{"compound": "Ba2SrPbSe4", "space_group": "P2/m", "method": "DFT-LDA", "remark": "without LO-TO splitting", "maximum zone-center phonon frequency (no LO-TO splitting) [1/cm]": 152}
{"compound": "InGaAlAs3", "space_group": "Cm", "method": "GGA-PBEsol", "remark": "without LO-TO splitting", "maximum zone-center phonon frequency (no LO-TO splitting) [1/cm]": 347}
{"compound": "Rb3CuI2", "space_group": "Immm", "system": "+1.5% biaxial strain in the (001) plane", "method": "LDA+U", "calculated band gap [eV]": 2.3}
{"compound": "MoBr6", "space_group": "R-3", "system": "at 2 GPa", "method": "r2SCAN+rVV10", "mean atomic volume [A^3/atom]": 26}
{"compound": "WSe3", "space_group": "Pm-3m", "system": "biaxially strained by +1.6% in the (001) plane", "method": "GFN1-xTB (tight binding)", "lowest Γ-point phonon frequency excluding acoustic modes (imaginary reported as negative) [1/cm]": -52.94}
{"compound": "WO2Cl2", "space_group": "Pmc2_1", "method": "HSE06 hybrid DFT", "calculated band gap [eV]": 3.2, "experiment": "WO2Cl2 (Cc): band gap 2.8 eV (UV-vis diffuse reflectance)"}
{"compound": "KLu2FeO6", "space_group": "R-3", "method": "rev-vdW-DF2+U", "net magnetic moment μ [μB/atom]": 0.3}
{"compound": "TiNb2Si2C5", "space_group": "R3m", "system": "on the lattice of HfNb2Si2C5", "method": "r2SCAN meta-GGA", "lowest Γ-point phonon frequency excluding acoustic modes (imaginary reported as negative) [1/cm]": 71.70}
{"compound": "ScTiMn4", "space_group": "F-43m", "system": "biaxially strained by -1% in the (111) plane", "method": "mBEEF", "remark": "doubtful", "density of states within about 0.2 eV of the Fermi energy [states/eV per atom]": 0.620, "spin polarisation in the vicinity of the Fermi level [%]": 27.68, "maximum local spin moment [μ_B]": 1.712}
{"compound": "RbKLaYO4", "space_group": "P2/m", "method": "DFT-LDA", "average ε_∞": 3.796, "isotropically averaged refractive index n(λ → ∞)": 1.948}
{"compound": "Sr2SnO2SeS", "space_group": "Cm", "method": "SevenNet-l3i5 (machine-learned potential)", "B_0 [GPa]": 47}
{"compound": "CsMgBiBr6", "space_group": "P312", "method": "GGA-PBEsol", "calculated minimum vertical band gap [eV]": 3.533}